{"compound": "Tl2VF6", "space_group": "Fm-3m", "system": "+0.8% uniaxial strain along [111]", "method": "SCAN+rVV10", "net magnetic moment μ [μB/atom]": 0.1}
{"compound": "CuAl2-type Fe2B", "method": "v2-sregTM", "net magnetic moment μ [μB/atom]": 1.4, "experiment": "net moment = 1.27 μB/atom (at a low temperature, by magnetometry, on a single crystal)"}
{"compound": "orthorhombic VZr2HfN4", "space_group": "Pmmm", "system": "using the HfZr2TiN4 cell parameters", "method": "r2SCAN", "net magnetic moment μ [μB/atom]": 0.3}
{"compound": "trigonal Ni4PdCo", "space_group": "P3m1", "system": "[11-20] axis strained uniaxially by -1.2%", "method": "LDA", "net magnetic moment μ [μB/atom]": 0.7}